DFT results

At the hybrid DFT (HSE06) level, monoclinic Ni₃Ga₂Ge₃O₁₂ (space group C2/m, no. 12) shows a computed lowest direct bandgap of 3.17 eV, a density of 5.89 g cm⁻³ and a decomposition energy (negative if stable) of 68 meV per atom.
At the hybrid DFT (HSE06) level, trigonal Mg₉W₄Mo₄(OH)₂N₁₆ (space group P3̄m1, no. 164) shows a computed lowest direct bandgap of 2.13 eV and a computed SOC-corrected band gap of 0.88 eV.
At the hybrid DFT (HSE06) level, monoclinic KNa₃Ga₄Te₈ (space group Cc, no. 9) shows a computed lowest direct bandgap of 1.82 eV and a computed SOC-corrected band gap of 1.69 eV.
At the hybrid DFT (HSE06) level, cubic K₂LiGdH₆ (space group Fm3̄m, no. 225) shows a computed lowest direct bandgap of 3.76 eV and a computed SOC-corrected band gap of 3.11 eV.
At the DFT (r2SCAN) level, tetragonal La₃MoN₅ (space group I4/mcm, no. 140) shows a computed lowest direct bandgap of 1.05 eV.
According to hybrid DFT (HSE06), monoclinic TiB₂O₅ (space group P2₁/c, no. 14) has a computed lowest direct bandgap of 3.82 eV.
According to hybrid DFT (HSE06), Mg6B14O26(SO4) (space group R3) has a computed lowest direct bandgap of 6.56 eV.
At the hybrid DFT (HSE06) level, tetragonal Rb₂Cd₂AsI₃ (space group P4̄m2, no. 115) shows a computed lowest direct bandgap of 2.18 eV and a computed SOC-corrected band gap of 1.94 eV.
At the hybrid DFT (HSE06) level, orthorhombic K₂AuBi (space group Cmcm, no. 63) shows a computed lowest direct bandgap of 1.58 eV and a computed SOC-corrected band gap of 1.32 eV.
At the hybrid DFT (HSE06) level, inverse spinel NiGa₂O₄ (space group P4₁22, no. 91) shows a computed lowest direct bandgap of 3.34 eV. When NiGa2O4 (alloy, Fd-3m) is measured, the band gap is 3.8 eV (film, spectroscopic ellipsometry).
According to hybrid DFT (HSE06), triclinic Sn₂Nb₂O₇ (space group P1̄, no. 2) has a computed lowest direct bandgap of 1.50 eV.
According to hybrid DFT (HSE06), orthorhombic ZnBeI₄ (space group Pnma, no. 62) has a computed lowest direct bandgap of 3.67 eV.
According to hybrid DFT (HSE06), orthorhombic ZnAl₂SiN₄ (space group Pmc2₁, no. 26) has a computed lowest direct bandgap of 5.28 eV.
At the hybrid DFT (HSE06) level, Tm2O2Se (space group P-3m1) (remark: 4f levels left out) shows a computed lowest direct bandgap of 3.17 eV and a computed SOC-corrected band gap of 2.91 eV.
According to DFT (r2SCAN), trigonal LiMgAlO₃ (space group P3₁12, no. 151) has a computed lowest direct bandgap of 6.12 eV.
At the hybrid DFT (HSE06) level, tetragonal Sr₂GeAs₄ (space group I4̄2d, no. 122) shows a computed lowest direct bandgap of 0.75 eV.